First-principles data

Q: What does PBEsol give for ordered Mg0.5Zn0.5TiO3 in C2/c?
A: The lowest zone-center optical phonon frequency (negative if imaginary) is 71.81 cm^-1.

Task: estimate the LDA result for Ruddlesden-Popper strontium orthotitanate (uniaxially strained by +2% along [100]).
Answer: cell volume per atom 13.1 Å³/atom
As measured, unstrained Sr2TiO4 (I4/mmm) has a volume of 13.58 Å³/atom (diffraction).

Task: estimate the PET-OMat-S (machine-learned potential) result for Mg2PbAsBr3 in P4/mmm.
Answer: lowest zone-center optical phonon frequency (negative if imaginary) -60.74 cm^-1

Task: estimate the PBEsol result for InGaAlSb3 in P3m1.
Answer: cell volume per atom 30.8 Å³/atom

Task: estimate the PBE result for CuAu-I ordered InGaAs2 in P-4m2 (+1.5% uniaxial strain along [110]).
Answer: length of lattice vector a 4.237 Å, length of lattice vector c 5.965 Å, crystal density 5.186 g/cc, avg. NN distance rNN 2.561 Å, shortest In–X distance (X in the first shell) 2.654 Å and distance from In to its farthest first-shell neighbor 2.654 Å

Q: What does PBE give for InGaAl4Sb6 in P3m1?
A: The formation energy per atom is -0.14 eV/atom.

Task: estimate the PBE result for ordered PtNiGe0.5Si1.5 in Pm (under biaxial strain of -1.6% in the (100) plane).
Answer: distance from Ni to its farthest first-shell neighbor 2.897 Å and εzz (z normal to the (100) plane) 1.490 %

Q: What does PBE give for ordered ZnS0.5Se0.5 in P3m1 ((0001) plane strained biaxially by +3%, remaining dimensions unchanged) (remark: doubtful)?
A: The static relative permittivity is 11.0.

Task: estimate the PBE result for cubic germanium telluride in Fm-3m (under biaxial strain of -1.5% in the (001) plane) (remark: doubtful).
Answer: energy relative to the unstrained structure 5.921 meV per atom

Q: What does PBEsol give for Ti2CrPt in Fm-3m (using the Ti2MoPt cell parameters)?
A: The bulk modulus B0 is 159 GPa.

Task: estimate the HSE06 result for lead titanate in R3m.
Answer: theoretical Eg 3.65 eV

Q: What does LAK give for potassium hexabromostannate in P4/mnc?
A: The CBM effective mass is 0.49 m0.

Q: What does HSE06@PBE give for Cd2YNbO6 in Cc?
A: The theoretical Eg is 4.12 eV.

Q: What does LDA give for Ba2TiMnO6 in P4/mmm (remark: not the ground state)?
A: The formation energy per atom is -3.01 eV/atom.

Task: estimate the PBE result for ZB gallium arsenide (uniaxially strained by -1% along [001]).
Answer: cell volume per atom 23.9 Å³/atom
Experimentally, unstrained GaAs (F-43m) has a volume of 22.59 Å³/atom (diffraction).

Task: estimate the PBEsol result for LaFeNi4 in P-6m2 (under biaxial strain of +0.75% in the (0001) plane).
Answer: cell volume per atom 14.1 Å³/atom